Task: estimate the hybrid DFT (HSE06) result for HfSi<sub>2</sub>N<sub>4</sub> (#9).
Answer: computed smallest direct gap 3.162 eV

Q: What does DFT (PBE) give for Ga<sub>6</sub>P<sub>4</sub>AsSb (#8) (remark: doubtful: the gap is so narrow that the bands may be crossed or inverted)?
A: The computed smallest direct gap is 0.111 eV.

In the lab, Ga2AlN3 (alloy, P63mc) shows a band gap of 4.09 eV (film, photoluminescence peak).
Q: What does HSE06@PBE give for Ga2AlN3 (I-4m2) (+1.5% shear strain between [100] and [001])?
A: The computed smallest direct gap is 3.735 eV.

Q: What does DFT (PBE) give for Ga<sub>2</sub>AlAs<sub>3</sub> (#44) (in the Ga<sub>2</sub>AlP<sub>3</sub> lattice)?
A: The computed smallest direct gap is 1.592 eV.

Q: What does HSE06@PBE give for MgCdZn<sub>2</sub>O<sub>4</sub> (#156) (ε<sub>biax</sub> = -1.5% in the (0001) plane)?
A: The computed smallest direct gap is 1.888 eV.

Task: estimate the DFT (PBE) result for La<sub>2</sub>ScAlO<sub>6</sub> (#148).
Answer: computed smallest direct gap 4.405 eV

Q: What does DFT (PBE) give for LiAlS<sub>2</sub> (#156)?
A: The computed smallest direct gap is 1.626 eV.

Task: estimate the HSE06@PBE result for HfSn3S2Se6 (P3m1) (-0.8% biaxial strain in the (0001) plane).
Answer: computed smallest direct gap 1.540 eV

Task: estimate the DFT (PBE) result for CuH<sub>2</sub>OCl (#63).
Answer: computed smallest direct gap 1.430 eV

Task: estimate the GFN1-xTB (tight binding) result for a sheet of MoSe2 (-0.5% biaxial strain in its plane).
Answer: computed smallest direct gap 1.357 eV

Task: estimate the DFT (r2SCAN) result for a 2D form of Sn<sub>2</sub>S<sub>3</sub>Se (uniaxial strain of +6% parallel to the shortest primitive vector).
Answer: computed smallest direct gap 1.398 eV

Q: What does DFT (r2SCAN) give for YSc2InN4 (I-4m2) (-3% uniaxial strain along [001])?
A: The computed smallest direct gap is 1.048 eV.